When Ga1 Nb1 Te1 (space group P4/nmm, No. 129) is calculated with DFT-r2SCAN, the volume is 21.6 Å3/atom.
We ran DFT-r2SCAN on scheelite-type NaTcO₄ and found that its volume is 13.7 Å3/atom.
We ran DFT-PBE on CsIr2P2 (space group I4/mmm) and found that its volume is 22.9 Å3/atom.
We ran DFT-r2SCAN on Ge2 Li1 N3 (space group Cc, No. 9) and found that its volume is 10.9 Å3/atom.
We ran r²SCAN+rVV10 on ordered Hg₀.₄Cd₀.₆ (space group P3̄m1, No. 164) and found that its volume is 22.1 Å3/atom.
We ran r²SCAN+rVV10 on Ir1 La2 Sn1 (space group I4/mmm, No. 139) and found that its volume is 26.0 Å3/atom.
We ran r²SCAN+rVV10 on Ba1 Cl10 Pb4 (space group R3̄m, No. 166) and found that its volume is 28.9 Å3/atom.
When Cs1 Ge3 Ir1 Pt1 (space group P3m1, No. 156) is calculated with r²SCAN+rVV10, the volume is 22.7 Å3/atom.
When P2 Se6 Zn2 (space group R3̄, No. 148) is calculated with HSE06+D3, the volume is 21.6 Å3/atom.
We ran r²SCAN+D4 on ThTeF2 (space group P21/m) and found that its volume is 20.8 Å3/atom.
When BaLuInTe4 (space group Pnma) is calculated with r²SCAN+rVV10, the volume is 33.4 Å3/atom.
When C2 Co1 Sm1 (space group Amm2, No. 38) is calculated with DFT-r2SCAN, the volume is 12.5 Å3/atom.
We ran DFT-r2SCAN on Li2SO4 (space group Fd-3m) and found that its volume is 8.8 Å3/atom. In experiments on Li2SO4 (P21/c), the volume is 11.70 Å³/atom (diffraction).
We ran DFT-PBEsol on Be2 Zr1 (space group P6/mmm, No. 191) and found that its volume is 13.3 Å3/atom.
We ran DFT-r2SCAN on Pt2 Rh2 Th1 U1 (space group P4/nmm, No. 129) and found that its volume is 19.6 Å3/atom.
We ran DFT-PBE on LuZr3 (space group Pm-3m) and found that its volume is 24.3 Å3/atom.
We ran DFT-PBE on Ba1 Ga2 Ir2 (space group P4/nmm, No. 129) and found that its volume is 20.5 Å3/atom.
When Fe2 Pr1 Si2 (space group I4/mmm, No. 139) is calculated with DFT-r2SCAN, the volume is 16.8 Å3/atom. Experimentally, Fe2 Pr1 Si2 (I4/mmm) has a volume of 16.21 Å³/atom (diffraction).
We ran DFT-r2SCAN on Al4 Co1 Tc1 (space group P6₂22, No. 180) and found that its volume is 13.5 Å3/atom.
We ran DFT-r2SCAN on Bi1 F4 K1 (space group P4/mmm, No. 123) and found that its volume is 16.4 Å3/atom.
When B2 Ir6 Sb2 Sn3 (space group P6̄2m, No. 189) is calculated with DFT-r2SCAN, the volume is 16.7 Å3/atom.
When Ba1 I4 Li2 (space group Pnma, No. 62) is calculated with r²SCAN+rVV10, the volume is 33.8 Å3/atom.
We ran DFT-r2SCAN on BeSiAs2 (space group Pmc21) and found that its volume is 18.9 Å3/atom.
We ran DFT (LDA) on Ba2 In1 O5 Sc1 (space group Ima2, No. 46) and found that its volume is 15.7 Å3/atom.